Benchmark for BaH2Te2O8 (P21/c)

Volume. Calculations give 13.08 Å³/atom with DFT (r2SCAN). Measurements give 12.87 Å³/atom (295 K, diffraction).